{"formula": "monoclinic ordered NaCl0.8Br0.2", "sg": "C2/m", "xc": "r2SCAN+D4", "volume per atom [Å³/atom]": 22.7}
{"formula": "orthorhombic Rh2Ir3Pt3", "sg": "C222", "xc": "SCAN+rVV10", "volume per atom [Å³/atom]": 13.9}
{"formula": "trigonal Hf4CN3", "sg": "P-3m1", "xc": "DFT (r2SCAN)", "volume per atom [Å³/atom]": 11.9}
{"formula": "tetragonal CdS", "sg": "P42/mnm", "xc": "PET-OMAD-S (machine-learned potential)", "volume per atom [Å³/atom]": 26.0, "observed": "CdS (F-43m): volume 24.81 Å³/atom (diffraction)"}
{"formula": "hexagonal MoAs", "sg": "P-6m2", "xc": "DFT (r2SCAN)", "volume per atom [Å³/atom]": 16.1}
{"formula": "hexagonal MnNi3", "sg": "P63/mmc", "xc": "DFT (r2SCAN)", "volume per atom [Å³/atom]": 11.3, "observed": "MnNi3 (Pm-3m): volume 11.60 Å³/atom (diffraction)"}
{"formula": "rhombohedral Y2VIr3", "sg": "R-3m", "xc": "DFT (r2SCAN)", "volume per atom [Å³/atom]": 17.8}
{"formula": "Y4InSeS2", "sg": "I-4m2", "xc": "hybrid DFT (HSE06)", "volume per atom [Å³/atom]": 24.0}
{"formula": "NaLi3H4Se4", "sg": "P2", "xc": "DFT (r2SCAN)", "volume per atom [Å³/atom]": 19.8}
{"formula": "cohenite (Fe3C)", "xc": "DFT (PBEsol)", "volume per atom [Å³/atom]": 9.0, "observed": "volume 9.68 Å³/atom (200 K, diffraction)"}
{"formula": "triclinic Cu3Ga3S2O4", "sg": "P-1", "xc": "SevenNet-0 (machine-learned potential)", "volume per atom [Å³/atom]": 13.3}
{"formula": "CrCo5", "sg": "C2/m", "xc": "DFT (r2SCAN)", "remark": "doubtful", "volume per atom [Å³/atom]": 10.9}